DFT results

compound & symmetry & system & method & mean atomic volume [Å³ per atom] & observed \\
\hline
CrB-type ZrCu & - & - & PBE & 17.6 & - \\
ScGeSbTe4 & #160 & -1% biaxial strain in the (0001) plane & r2SCAN+rVV10 & 29.8 & - \\
Cu3Ru5 & #229 & at 2 GPa & PBEsol & 12.8 & - \\
cubic perovskite ZnKF3 & - & - & PBE & 14.0 & volume 13.29 Å³/atom (diffraction) \\